Calculated properties

* CaLa3Pt2Si2 (space group P1): PET-MAD-S 1.6 (machine-learned potential) volume per atom 25.3 Å³ per atom
* VRbCsF₂Br₄ (space group I-4m2): DD-r²SCANH largest single-site spin moment (m_max) 1.016 Bohr magnetons
* TaNbIr6 (space group P-6m2): r²SCAN volume per atom 14.9 Å³ per atom
* Al₄CO₄ (space group Cmc2₁), -0.5% uniaxial strain along [100]: r²SCAN volume per atom 12.3 Å³ per atom [measured: unstrained Al4CO4 (Cmc21): volume 12.46 Å³/atom (diffraction)]
* AlBrI₂ (space group P-1), at 4 GPa: SCAN0 calculated lowest direct band-gap energy E_dir 4.620 eV
* Ta₃ZrSi₃Ge (space group Pm): r²SCAN formation energy per atom -0.46 eV atom⁻¹
* Mo₂ZrO₈ (space group P-3m1), +2% uniaxial strain along [1-100], other dimensions held: DD-RSH-CAM calculated lowest direct band-gap energy E_dir 6.263 eV
* ZnHg₅S₂Te₄ (space group P3m1), -1% uniaxial strain along [1-100]: SOGGA volume per atom 29.8 Å³ per atom
* Ru₈Mn₄SbAs₃ (space group Pm-3m), -2.25% uniaxial strain along [001], other dimensions held: PBEsol avg. NN distance r_NN 2.555 Å, shortest bond length from Ru to its first coordination sphere 2.525 Å, first-shell Ru bond distance (max.) 3.078 Å
* Ga2S2Te (space group R-3m): rev-vdW-DF2 volume per atom 21.7 Å³ per atom
* SnGeO₂ (space group Pc), +0.5% biaxial strain in the (010) plane: HSE06 calculated lowest direct band-gap energy E_dir 2.770 eV, median photon energy of the optical transitions 5.598 eV
* BiCeTe (space group P4/nmm): PET-OMat-S (machine-learned potential) single-crystal elastic constant C44 23.54 GPa, Poisson's ratio ν_H in the Hill approximation 0.269, longitudinal sound velocity v_l (polycrystalline) 3.276 km s⁻¹, speed of sound (shear waves, polycrystal) 1.842 km s⁻¹, θ_D from the mean sound velocity 192.9 K
* Ni₂Pt₂Co₃Mn₃ (space group P4mm): HSE06 (remark: doubtful: the cell isn't fully relaxed) magnetic moment 2.13 Bohr magnetons per atom
* AlTa₅ (space group C2/m), at 6 GPa: HISS volume per atom 17.3 Å³ per atom
* Au₄Ti (space group I4/m), +3% uniaxial strain along [110]: HSE12 volume per atom 16.9 Å³ per atom
* Ge₆SnSSe₆ (space group R3m): MACE-MPA-0 (machine-learned potential) B_0 29 GPa
* NiCo₂Nb₃Si₃ (space group P3m1), +2% uniaxial strain along [0001]: r²SCAN N(E) within ~0.2 eV of E_F 0.331 states/eV per atom, total energy per atom referenced to zero strain 3.257 meV atom⁻¹, uniaxial normal stress (compression negative) 3.688 GPa
* AuAgPd2In (space group R3m): r²SCAN N(E) within ~0.2 eV of E_F 0.391 states/eV per atom
* AlInPAs (space group P3m1): r²SCAN volume per atom 24.2 Å³ per atom
* Ti₂WZr₂C₅ (space group R3m), -1% uniaxial strain along [0001]: PBEsol N(E) within ~0.2 eV of E_F 0.275 states/eV per atom, total energy per atom referenced to zero strain 1.546 meV atom⁻¹, uniaxial normal stress (compression negative) -4.146 GPa
* MgCd₅STe₅ (space group Pmm2): HSE06 formation energy per atom -0.67 eV atom⁻¹
* P2-NaCoO2 (space group P63/mmc): B3PW91 calculated lowest direct band-gap energy E_dir 4.130 eV
* RuCr (space group Pm-3m): r²SCAN density 9.481 g/cc, avg. NN distance r_NN 2.592 Å, a-axis lattice constant 2.993 Å, average of the 8 shortest interatomic distances from the Cr site 2.592 Å
* MgCdBe2Te4 (space group P3m1): PBEsol G_H 17.41 GPa, Young's modulus E in the Hill approximation 46.35 GPa, single-crystal elastic constant C11 69.61 GPa, single-crystal elastic constant C12 29.34 GPa, single-crystal elastic constant C13 28.62 GPa